Formula	Space group	lab value	Theory	Remark	Result
Y₂CSe	#166	-	HSE	-	computed bandgap 0.36 eV
W₅N₆ (112̄4)	#193	-	r²SCAN+rVV10	-	electron work function 4.33 eV
BiTeSe₃ (102̄)	#11	-	r²SCAN+rVV10	perhaps lowered by a distortion	surface energy γ 0.15 J/m^2
Sc3Cu4Si4	Immm	-	r²SCAN	-	plasma energy ħω_p (r2SCAN) 3.17 eV; line resistivity at 8 nm linewidth and 300 K (square cross-section, r2SCAN) 31.8 μΩ cm; ρ_ph(77 K) from Ziman's formula with r2SCAN 1.90 μΩ cm; electron transport lifetime τ_tr at room temperature (Drude model, r2SCAN) 29.3 fs; temperature coefficient of the phonon-limited resistivity at room temperature in r2SCAN 0.391 % per K; resistivity anisotropy ρ_max/ρ_min 2.47
PbSn₃	#115	-	r²SCAN+rVV10	-	density ρ 6.43 g/cm³; ΔE vs. competing phases 86 meV/atom; atomization energy per atom 3.29 eV/atom; D(E_F) 0.09 per eV per atom
C15 ZrFe₂	-	bulk modulus = 148.2 GPa (C15 Laves, polycrystal, corrected for porosity, ultrasonic pulse-echo)	r²SCAN	-	B_0 134 GPa
AlTa₂O₆	#14	-	r²SCANh, of the electrons alone, at long wavelengths	-	refr. index 2.269; Δn 0.313
Pr₂CF₂	#164	-	rev-vdW-DF2	4f levels left out	computed bandgap 0.78 eV
LaMoO₄	#15	-	r²SCAN	-	V/N 13.8 Å^3/atom
ScTe₅ (041)	#63	-	r²SCAN+D4	-	surface energy γ 0.20 J/m^2
Ruddlesden–Popper Sr₃Ti₂O₇	-	optical gap = 3.22 eV (taken as an indirect gap, at an unstated temperature, by photocurrent spectroscopy)	r²SCAN	-	computed E_g^dir 2.63 eV; computed energy gap including spin-orbit interaction 2.34 eV
Hf3SnO8	P2	-	PBE0	-	computed E_g^dir 6.41 eV; density ρ 8.90 g/cm³; ΔE vs. competing phases 31 meV/atom